With optB88-vdW, we obtain for monoclinic Re2WMoTe8 (Pm) a calculated bandgap of 0.00 eV.
In experiments on CuIn5S4Se4 (phase not stated), the band gap is 1.3 eV (film, spray-pyrolysed). Calculations on orthorhombic CuIn5S4Se4 (Cmm2) with GGA-PBE (remark: doubtful: the gap is so narrow that the bands may be crossed or inverted) yield a calculated bandgap of 0.10 eV.
With GGA-PBEsol, we obtain for triclinic Hf3ZrO8 (P1) a calculated bandgap of 3.81 eV.
Experimentally, WO3 (P6/mmm) has a band gap of 2.81 eV (nanostructure, UV-vis diffuse reflectance). Calculations on hexagonal tungsten(VI) oxide (P6/mmm) (at 20 GPa) with GGA-PBE yield a calculated bandgap of 0.73 eV.
As measured, CuBr (F-43m) has a band gap of 2.94 eV (cubic, 293 K). Calculations on γ-cuprous bromide (started as I-4m2) with GW (G0W0@PBEsol) yield a calculated bandgap of 1.27 eV.
Calculations on Ta3Hf2MnSb2 (Pm) with GGA-PBE yield a calculated bandgap of 0.00 eV.
Calculations on monoclinic ZrWS4 (P2/m) with LDA yield a calculated bandgap of 0.00 eV.
Calculations on Ge2Bi2Te5 (R3m) (-1% uniaxial strain along [1-100]) with rev-vdW-DF2 (remark: doubtful: the gap is so narrow that the bands may be crossed or inverted) yield a calculated bandgap of 0.12 eV.
With HSE06@PBE, we obtain for orthorhombic Ba2ZnAs2 (Ibam) a calculated bandgap of 1.19 eV.
With GGA-PBE, we obtain for orthorhombic ZrTi7Si8 (Pmmm) (+1% uniaxial strain along [100]) a calculated bandgap of 0.00 eV.
Calculations on tetragonal Cd2TeSe (P-4m2) (-4.5% biaxial strain in the (001) plane, other dimensions held) with HSE06 yield a calculated bandgap of 1.41 eV.
As measured, unstrained SiO2 (amorphous, fused silica) has a band gap of 8.9 eV. With HSE06@PBE, we obtain for monoclinic silicon dioxide (Cc) (-2.4% uniaxial strain along [010]) a calculated bandgap of 7.60 eV.
With GGA-PBE, we obtain for Ta2Mo2SeTe7 (P3m1) a calculated bandgap of 0.00 eV.
Calculations on trigonal Pb2Ga2Te5 (P-3m1) with rVV10 yield a calculated bandgap of 0.00 eV.
Calculations on Al3TaO7 (C2221) with HSE06 yield a calculated bandgap of 4.45 eV.
Calculations on TiNbGa2 (Pmmm) (-2.25% biaxial strain in the (001) plane) with LDA yield a calculated bandgap of 0.00 eV.